Calculations on GaIn6P7 (R3m) with DFT-PBEsol yield a V/N of 25 Å³/atom.

With DFT-PBE, we obtain for ordered Sn0.25Si0.625Ge0.125 (P3m1) (uniaxially strained by +0.5% along [11-20]) a V/N of 25 Å³/atom.

With DFT-r2SCAN, we obtain for NbO6Sr2Zr (P4/mmm) a lowest ω_opt(Γ) (< 0 if imaginary) of 48.86 1/cm.

With DFT (LDA), we obtain for 1T-S2Sn (+1.5% [11-20]/[0001] shear strain) a computed direct band gap of 1.462 eV. When unstrained S2Sn (P-3m1) is measured, the smallest direct gap is 2.88 eV (optical measurement).

Calculations on CoFeMn2Ti2V2 (P4mm) with AM05 (remark: doubtful: it includes the strain energy of another functional's geometry) yield a formation enthalpy of -0.3 eV atom⁻¹.

Calculations on ScPb2TaO6 (Pmm2) with DFT (LDA) (remark: doubtful) yield an orientationally averaged effective hole mass (harmonic average) of 0.523 m_0.

Calculations on Ba (I4/mmm) with DFT (LDA) yield a V/N of 50 Å³/atom. In the lab, Ba (Im-3m) shows a volume of 63.44 Å³/atom (300 K, diffraction).

With MACE-MPA-0 (machine-learned potential), we obtain for Hf2TiVN4 (Cmmm) (+1% biaxial strain in the (001) plane) a V/N of 11 Å³/atom.

With PET-MAD-S 1.6+D3(BJ) (machine-learned potential), we obtain for Hg6O7Si2 (C2/m) (uniaxially strained by +1.6% along [100]) an elastic strain energy of 1.702 meV atom⁻¹ and a uniaxial tensile stress (negative in compression) of 2.375 GPa.

Calculations on Hf3N7Ti4 (C2/m) with PET-OMAD-S (machine-learned potential) yield a VRH shear modulus G of 151.1 GPa, a Hill Young's modulus EH of 379.7 GPa, a Poisson's ratio νH in the Hill approximation of 0.257, a vL (polycrystal) of 6.959 km s⁻¹, a transverse wave speed cT in a polycrystalline solid of 3.982 km s⁻¹ and a ΘD (elastic) of 606.0 K.

With MACE-MPA-0 (machine-learned potential), we obtain for BaO6PbZr2 (Pmm2) a lowest ω_opt(Γ) (< 0 if imaginary) of 40.95 1/cm.

Calculations on CuInCl4 (P2/m) (at 2 GPa) with B3LYP yield a computed direct band gap of 2.441 eV.